Formula & Symmetry & Case & Theory & Remark & Result & experimental value \\
\hline
MgHgZnSe$_{3}$ & P3m1 & neutral Hg-on-Se antisite (next to 1 Mg and 3 Zn), 24-atom supercell & HISS & - & calculated width of the largest electronic gap close to E$_{F}$ 0.964 eV; calculated occupied-unoccupied gap 0.000 eV & - \\
Cu2ZnGeTe4 & I-42m & Sc substituting for Ge, 1 in 4 & HSE06 & - & calculated width of the largest electronic gap close to E$_{F}$ 0.456 eV; calculated occupied-unoccupied gap 0.000 eV & - \\
In3P2As & P-4m2 & Ga substituting for In (site 2 of 3), 1 in 24 & r2SCAN & - & calculated width of the largest electronic gap close to E$_{F}$ 0.684 eV; calculated occupied-unoccupied gap 0.684 eV & - \\
CsInBr3 & P-1 & S substituting for Br (site 1 of 3), 1 in 18 & B1WC & doubtful & calculated width of the largest electronic gap close to E$_{F}$ 1.412 eV & - \\
CaGe$_{2}$O$_{5}$ & Pbam & substitutional Nb on the Ge site (6-fold site), 1/8 substitution & HSE06 & - & calculated width of the largest electronic gap close to E$_{F}$ 2.958 eV; calculated occupied-unoccupied gap 1.496 eV; net magnetic moment of the simulation cell (spin only) 1 Bohr magnetons; maximum site-projected spin moment 0.529 Bohr magnetons & - \\
AgS$_{2}$ & P2/c & neutral interstitial Li, 24-atom supercell & r2SCAN & - & calculated width of the largest electronic gap close to E$_{F}$ 1.039 eV; calculated occupied-unoccupied gap 0.000 eV & - \\
cristobalite-type GeO$_{2}$ & P4$_{1}$2$_{1}$2 & substitutional Sb on the Ge site, 1/8 substitution & GW (G₀W₀@r2SCAN) & doubtful & calculated width of the largest electronic gap close to E$_{F}$ 2.690 eV & undoped GeO2 (rutile, P42/mnm): band gap = 4.68 eV \\
HgMnO3 & R-3 & neutral H interstitial, 30-atom cell & HSE06 & - & calculated width of the largest electronic gap close to E$_{F}$ 2.059 eV; calculated occupied-unoccupied gap 2.059 eV; net magnetic moment of the simulation cell (spin only) 1 Bohr magnetons; maximum site-projected spin moment 3.426 Bohr magnetons & - \\
SrAlVO$_{5}$ & C2/c & neutral O-site vacancy (4-fold site), 32-atom supercell & HSE06 & doubtful & calculated width of the largest electronic gap close to E$_{F}$ 2.211 eV & - \\
Rb$_{2}$TiCl$_{4}$Br$_{2}$ & I4/mmm & substitutional Se on the Cl site, 1/16 substitution & HSE06 & - & calculated width of the largest electronic gap close to E$_{F}$ 1.851 eV; calculated occupied-unoccupied gap 1.851 eV; net magnetic moment of the simulation cell (spin only) 1 Bohr magnetons; maximum site-projected spin moment 0.551 Bohr magnetons & - \\
Ga6AlP5As2 & P1 & Si substituting for Ga (site 5 of 6), 1 in 12 & HSE06 & - & calculated width of the largest electronic gap close to E$_{F}$ 1.657 eV; calculated occupied-unoccupied gap 0.000 eV & - \\
LiMnSb & P4/nmm & - & AM05 & - & calculated width of the largest electronic gap close to E$_{F}$ 0.502 eV; calculated occupied-unoccupied gap 0.502 eV & - \\
stannite-type Cu$_{2}$CdSiTe$_{4}$ & - & substitutional Pd on the Cd site, 1/4 substitution & HSE06 & - & calculated width of the largest electronic gap close to E$_{F}$ 0.813 eV; calculated occupied-unoccupied gap 0.000 eV & - \\
In3AlP2As2 & C2 & - & HSE06 & - & calculated width of the largest electronic gap close to E$_{F}$ 1.472 eV; calculated occupied-unoccupied gap 1.472 eV & - \\
InAsS3 & - & sheet & LDA & - & calculated width of the largest electronic gap close to E$_{F}$ 1.032 eV; calculated occupied-unoccupied gap 1.032 eV & - \\
LiScRhSb & F-43m & - & HSE06 & - & calculated width of the largest electronic gap close to E$_{F}$ 1.323 eV; calculated occupied-unoccupied gap 1.323 eV & - \\
Ba3V2O8 & R-3m & Rh substituting for V, 1 in 4 & HSE06 & - & calculated width of the largest electronic gap close to E$_{F}$ 2.579 eV; calculated occupied-unoccupied gap 2.579 eV & undoped Ba3V2O8 (R-3m): optical gap = 3.57 eV (powder, diffuse reflectance edge) \\
NiSO$_{4}$ & Cmcm & neutral native Ni interstitial, 36-atom supercell & M06-2X & not the ground state; doubtful & calculated width of the largest electronic gap close to E$_{F}$ 4.516 eV; calculated occupied-unoccupied gap 4.516 eV & - \\
hafnon (HfSiO$_{4}$) & - & substitutional Br on the O site, 1/24 substitution & HSE06 & - & calculated width of the largest electronic gap close to E$_{F}$ 2.854 eV; calculated occupied-unoccupied gap 2.428 eV; net magnetic moment of the simulation cell (spin only) 1 Bohr magnetons; maximum site-projected spin moment 0.247 Bohr magnetons & undoped HfSiO4 (amorphous): band gap = 6.0 eV \\
Bi2Ge3O9 & P63/m & - & sX-LDA & - & calculated width of the largest electronic gap close to E$_{F}$ 4.405 eV; calculated occupied-unoccupied gap 4.405 eV & - \\
InGa$_{3}$P$_{2}$As$_{2}$ & P-4m2 & neutral interstitial H, 32-atom supercell & WC & - & calculated width of the largest electronic gap close to E$_{F}$ 0.557 eV; calculated occupied-unoccupied gap 0.000 eV & - \\
Ga$_{2}$Te$_{5}$ & I4/m & substitutional Pd on the Te site (4-fold site), 1/20 substitution & PBE0 & - & calculated width of the largest electronic gap close to E$_{F}$ 2.179 eV; calculated occupied-unoccupied gap 2.179 eV & Ga2Te5 (I4/m): smallest direct gap = 1.36 eV (film, optical absorption corrected for scattering) \\
Na2SrPbCl6 & R3 & neutral Na-on-Sr antisite, 40-atom cell & r2SCAN & - & calculated width of the largest electronic gap close to E$_{F}$ 4.629 eV; calculated occupied-unoccupied gap 0.000 eV & - \\
LiHg2AlSe4 & I-4 & neutral Hg-on-Li antisite, 40-atom cell & optB88-vdW & - & calculated width of the largest electronic gap close to E$_{F}$ 0.917 eV; calculated occupied-unoccupied gap 0.000 eV & - \\